DFT results

Compound, Space group, System, Functional, Remark, Result, measured
Sc2CS, P63/mmc, -, PBEsol, -, DOS near EF (about ±0.4 eV) 0.103 states/eV per atom, -
Hf6Zr2N(111) slab, No. 225, 10.3 Å thick film, HSE06, -, work function 4.67 eV, -
MoMnIr2, No. 123, "V_{Mo}^{×} defect, 32-atom supercell, elemental reference states", PBEsol, doubtful, defect formation energy 2.64 eV, -
Ti6Rh7Al16, Fm-3m, "Ge substituting for Al (9-fold site), 1 in 16", LDA, -, DOS near EF (about ±0.4 eV) 0.521 states/eV per atom, -
YAlCO, No. 186, -, PBEsol, -, atomic volume 13.2 A^3/atom, -
TiPtAu, -, "(001)-oriented film, ≈8-Å-thick layer with the outermost Au substituted by Ag, indices in the ordered crystal's lattice basis", LDA, -, work function 4.93 eV, -
stannite-type Cu2HgSiTe4, -, "Pt_{Si} defect, 1 out of 5", optB88-vdW, -, energy of substitution 0.49 eV, -
Nb2V2C3, No. 160, "Mn_{Nb} defect (6-fold site), 1 out of 8", HSE06, -, DOS near EF (about ±0.4 eV) 0.332 states/eV per atom, -
ScHfRhCo, F-43m, "(110) surface, 4.5 Å film", r2SCAN+SOC, -, theoretical electronic band gap 0.00 eV, -
L12 UPb3, -, -, HSE06, not the ground state; doubtful: it includes the strain energy of another functional's geometry, formation energy -0.24 eV/atom, "formation enthalpy -80.01 kJ/mol (298 K, direct reaction)"
HfGeSi2O8, No. 71, "V_{O}^{×} defect (next to 2 Si), supercell of 36 atoms", HSE06, -, theoretical largest eigenvalue gap in the neighborhood of the Fermi level 1.993 eV; theoretical electronic gap between occupied and empty levels 1.993 eV, -
ordered InSe0.75S0.25, No. 25, "S_{Se}^{×} defect (site 3 of 3), 32-atom supercell, elemental reference states", rVV10, -, defect formation energy -0.27 eV, -
Sr2Rh4AgSb3, No. 115, "Pd_{Rh} defect (site 1 of 3), 1 out of 16", r2SCAN, -, DOS near EF (about ±0.4 eV) 0.630 states/eV per atom, -
suredaite (PbSnS3), -, "(010) slab, 7.8 Å thick film", PBEsol, -, electron affinity χ 3.93 eV, -
GaAl4As3Sb2, I-4m2, "Ge substituting for Al (site 1 of 2), 1 in 20", HSE06, -, theoretical largest eigenvalue gap in the neighborhood of the Fermi level 1.123 eV; theoretical electronic gap between occupied and empty levels 0.000 eV, -
CdSiSb2, I-42d, "(110) surface, 6.7 Å film", PET-OMat-S+D3(BJ) (machine-learned potential), -, γ_surf 0.57 J/m², -
Cr6N2AsP, I-42m, -, r2SCAN, doubtful, vt (polycrystal) 3.561 km/s; elastic Debye temperature θD 531.3 K, -
CdGa2GeO6, No. 15, -, PBEsol, -, atomic volume 12.8 A^3/atom, -
Ca2Ir3Si, No. 166, "As_{Si} defect, 1 out of 4", r2SCAN, -, DOS near EF (about ±0.4 eV) 0.571 states/eV per atom, -
SrMoO4, No. 141, -, MACE-MPA-0 (machine-learned potential), -, atomic volume 17.6 A^3/atom, SrMoO4 (I41/a): volume 14.55 Å³/atom (diffraction)
Mg4MnPd5(110) slab, No. 123, 4.3 Å thick film, HSE06, not the ground state; doubtful: it includes the strain energy of another functional's geometry, γ_surf 1.16 J/m², -
NiAu2, No. 139, -, EAM (force field), -, atomic volume 15.1 A^3/atom, -
Sn2Ge2Si3, No. 8, "V_{Sn}^{×} defect (next to 3 Si and 1 Sn), supercell of 42 atoms", r2SCAN, -, maximum host-atom displacement 2.549 Å, -
AgIn3, No. 221, "Ag_{In}^{×} defect (8-fold site), supercell of 24 atoms", PBEsol, doubtful, DOS near EF (about ±0.4 eV) 0.397 states/eV per atom, -